| Formula | Space group | Case | Functional | Result | experiment |
|---|---|---|---|---|---|
| cadmium metastannate (CdSnO3) | C2/m, #12 | -1.2% (001) biaxial strain | MACE-MPA-0 (machine-learned potential) | volume 14.3 Å³ per atom | - |
| 3R-silver indium oxide | - | -3.6% (10-10) biaxial strain | PBEsol | volume 14.1 Å³ per atom | unstrained AgInO2 (R-3m): volume = 14.63 Å³/atom (diffraction) |
| gray antimony (Sb) | - | -1% (0001) biaxial strain | PBEsol | energy relative to the unstrained cell 1.708 meV/atom; mean in-plane stress, positive in tension -0.858 GPa | - |
| LaCr7O12 | C2/m | - | PBE+U | net magnetic moment 1.05 μB per atom | - |
| Li5NCl2 | R-3m, #166 | 3 GPa | PET-MAD-S 1.6+D3(BJ) (machine-learned potential) | volume 12.3 Å³ per atom | - |
| In2Ga2AlAs5 | R3m | R3m order with 21% unlike pairs | MACE-MPA-0 (machine-learned potential) | volume 26.0 Å³ per atom | - |
| RbInPdO3 | Imm2, #44 | keeping the RbDyPdO3 lattice | PBEsol | mean distance to the nearest neighbour 2.091 Å; mean distance from the In site to its 3 nearest neighbours 2.236 Å | - |
| ZrSeS | - | free-standing 2D crystal | HSE06@PBE | computed smallest direct gap 2.426 eV | - |